BaNiO3-type BaTiS3: theory against experiment

Lattice constant c. Calculations give 5.843 Å with r2SCAN meta-GGA and 5.84 Å with DFT (PBE). Measurements give 5.829 Å (BaNiO3 type, hexagonal axes, may be orthorhombic) and 5.798 Å (diffraction).

Lattice constant a. Calculations give 6.777 Å with r2SCAN meta-GGA and 6.786 Å with DFT (PBE). Measurements give 6.756 Å (diffraction), 6.743 Å (2H-BaNiO3 type) and 6.73 Å (BaNiO3 type, hexagonal axes, may be orthorhombic).

Band gap. Calculations give 0.00 eV with r2SCAN+rVV10, 0.14 eV with HSE06 hybrid DFT, 0.00 eV with WC, 0.00 eV with r2SCAN meta-GGA, 0.00 eV with rev-vdW-DF2, 0.00 eV with MS2, 0.00 eV with LAK, 0.00 eV with DFT (PBEsol), 0.00 eV with DFT (PBE) and 0.00 eV with AM05. Experiment gives 0.35 eV (lowest absorption edge in polarised infrared transmission) and 0.27 eV (lowest infrared absorption edge).

Bulk modulus. Calculations give 49 GPa with r2SCAN meta-GGA. In the lab it is 55.4 GPa (powder, synchrotron XRD in a diamond anvil cell).

Volume. Calculations give 23.3 Å³/atom with DFT (PBE), 22.8 Å³/atom with r2SCAN+rVV10, 23.26 Å³/atom with r2SCAN meta-GGA, 23.62 Å³/atom with MACE-MPA-0 (machine-learned potential), 22.14 Å³/atom with WC, 23.5 Å³/atom with SevenNet-l3i5 (machine-learned potential), 23.21 Å³/atom with HSE06 hybrid DFT, 23.56 Å³/atom with SevenNet-0 (machine-learned potential), 21.98 Å³/atom with DFT (PBEsol), 21.32 Å³/atom with DFT-LDA and 22.3 Å³/atom with SevenNet-0+D3(BJ) (machine-learned potential). In the lab it is 22.92 Å³/atom (diffraction).